First-principles data

Li6CdIn5 [#156] by MACE-MPA-0 (machine-learned potential) => enthalpy of formation -0.3 eV/atom
FePd [#221] by LDA (remark: not the ground state) => cell volume per atom 13 Å³/atom
TlGa2P3 [#119], at the lattice parameters of TlIn2P3 by PET-OMat-S (machine-learned potential) => elastic modulus C44 36.32 GPa, Poisson's ratio νH in the Hill approximation 0.088, polycrystalline longitudinal sound velocity 3.879 km s⁻¹, aggregate shear-wave velocity VS 2.607 km s⁻¹, elastic-constant Debye temperature TD 282.1 K
AgCd2AlS4 [#31] by PET-MAD-S 1.6 (machine-learned potential) => lowest optical phonon frequency at Γ (imaginary shown as negative) 35.72 cm⁻¹
rock-salt AgF by PBEsol+SOC (remark: doubtful) => near-Fermi-level density of states (DOS, window half-width ≈ 0.2 eV) 0.236 states/eV per atom
TiTaO4 [#166] by CHGNet 0.3.0 (machine-learned potential) => incompressibility 254 GPa
Ga5AlP6 [#6], -1.5% (001) biaxial strain by PBEsol => lattice parameter a 6.563 Å, b-axis lattice constant 3.792 Å, lattice parameter c 9.494 Å, ρ_calc 3.946 g/cc, average nearest-neighbor distance ⟨dNN⟩ 2.334 Å, minimum distance from P to its nearest neighbors 2.332 Å
Sn2HfSiO8 [P2] by SevenNet-0 (machine-learned potential) => incompressibility 198 GPa
NbN [#186] by PBEsol => enthalpy of formation -0.9 eV/atom [measured: NbN (phase not stated): formation enthalpy = -246.7 kJ/mol (298 K)]
TiCoNiSi6 [#156] by r²SCAN => calculated energy band gap 0.0 eV
MgMnTe2 [Cm], +2.25% uniaxial strain along [001] by PBEsol => lattice parameter a 7.607 Å, b-axis lattice constant 4.460 Å, lattice parameter c 7.451 Å, ρ_calc 4.394 g/cc, average nearest-neighbor distance ⟨dNN⟩ 2.705 Å, minimum distance from Te to its nearest neighbors 2.680 Å
TaC [#194] by LDA => lowest optical phonon frequency at Γ (imaginary shown as negative) 179.2 cm⁻¹
BaSrTi2O6 [#38], +1% (010) biaxial strain by PBE => calculated energy band gap 2.1 eV [measured: Ba0.5Sr0.5TiO3 (alloy, Pm-3m): optical gap = 3.96 eV (film)]
hexagonal diamond Sn [#194] by rSCAN => cell volume per atom 35 Å³/atom [measured: Sn (I41/amd): volume = 27.05 Å³/atom (diffraction)]
Sn3SiO8 [#12] by PBE => ρ_calc 6.250 g/cc, average nearest-neighbor distance ⟨dNN⟩ 1.921 Å, lattice parameter a 9.242 Å, b-axis lattice constant 6.224 Å, lattice parameter c 4.731 Å, interaxial angle β in the conventional cell 90.07 °
wurtzite ZnS by PBE => lattice parameter a 3.846 Å, lattice parameter c 6.307 Å, ρ_calc 4.005 g/cc, average nearest-neighbor distance ⟨dNN⟩ 2.357 Å, minimum distance from Zn to its nearest neighbors 2.357 Å, first-shell Zn bond distance (max.) 2.362 Å [measured: a = 3.823, c = 6.256 Å (2H wurtzite, pure end member of linear composition fit), density = 4.09 g/cm³ (wurtzite 2H, X-ray density)]
MoSeTe [#186], -1.6% (0001) biaxial strain by LDA => strain energy 7.280 meV/atom, mean in-plane stress σ∥ (positive = tensile) -3.349 GPa
Al2NP [#115] by r2SCAN+rVV10 => cell volume per atom 15 Å³/atom
SrHfC3N6 [#146], sheared by +2.25% between the [0001] and [1-100] axes by PBE0@PBE => calculated minimum direct energy gap 5.778 eV
BiGaO3 [#12] by PBE => calculated energy band gap 1.9 eV
SiGe5N8 [#6] by PBEsol+D3(BJ) (remark: doubtful) => reciprocal of the direction-averaged inverse hole effective mass 1.513 mₑ
MnZn5O6 [#156] by PBE => enthalpy of formation -1.4 eV/atom
ZrMoN2 [P-3m1], +1% biaxial strain in the (11-20) plane by SevenNet-l3i5 (machine-learned potential) => cell volume per atom 11 Å³/atom
Mg2HfTiO6 [#107] by PBEsol => effective mass of electrons 0.48 mₑ